Calculated properties

formula  space group  system  experimental value  theory  remark  result
Ti₂PtSSe₅  P3m1  under 4 GPa  -  MN15-L  -  average DOS within approximately ±0.2 eV of the Fermi level 0.176 states/eV per atom
YPd2P2  P4/mmm  -  -  LAK  -  average DOS within approximately ±0.2 eV of the Fermi level 0.408 states/eV per atom
ordered W₀.₅Mo₀.₅S₁.₅Se₀.₅  P3m1  +2.4% axial strain in the [0001] direction  -  r2SCAN+D3(BJ)  without LO-TO splitting  ω_max(Γ) 467 1/cm
ordered In₀.₂Ga₀.₈P₀.₄Sb₀.₆  R3m  under 2 GPa  -  LDA  -  theoretical band gap 0.0 eV
ordered GeS₀.₅Te₁.₅  Cm  +1.6% isotropic strain within the (001) plane  -  LDA  doubtful: a label or description may not fit the structure that was computed  lowest ω_opt(Γ) (< 0 if imaginary) 50.09 1/cm
WAlS₄  P2₁/c  -  -  PBEsol  -  enthalpy of formation -0.6 eV per atom
L21 AuAgZn₂  -  -  volume = 15.60 Å³/atom (diffraction)  PBEsol  -  atomic volume 15 Å^3/atom
TaZr₂S₅Se  P3m1  -  -  rVV10  -  atomic volume 22 Å^3/atom
LaGd₂In₃  P4/mmm  -  -  PET-OMat-S (machine-learned potential)  doubtful: it relaxed to a cell whose proportions differ from the given one's by over 8%  atomic volume 29 Å^3/atom
ordered Mg₀.₇₅Hg₀.₂₅S  P4̄3m  -  -  PBEsol  -  ν (Hill average) 0.365; vL (polycrystal) 4.771 km/s; shear sound speed (polycrystalline) 2.201 km/s; Debye temperature from elastic constants 258.9 K
Zr₂NbAg  P4/mmm  -  -  PBEsol  -  bulk modulus B 120 GPa
Ga5N3P2  R3m  -  -  r2SCAN+SOC  doubtful: it includes the strain energy of another functional's geometry  enthalpy of formation -0.3 eV per atom